Calculated properties

[PBEsol] lithium zinc thiophosphate (LiZnPS4) [I-4]: unit cell dimension a = 5.723 Å, lattice parameter c = 8.891 Å, mass density = 2.640 g/cc, average distance from each atom to its closest neighbor = 2.143 Å, minimum first-shell coordination distance d_min of P = 2.053 Å, largest P–ligand distance in the first coordination shell = 2.053 Å [measured: a = 5.738, c = 8.914 Å (diffraction)]
[PBE] In5PAs2Sb2 [Imm2]: unit cell dimension a = 4.471 Å, unit-cell parameter b = 22.32 Å, lattice parameter c = 6.319 Å, mass density = 5.259 g/cc, average distance from each atom to its closest neighbor = 2.681 Å, minimum first-shell coordination distance d_min of Sb = 2.828 Å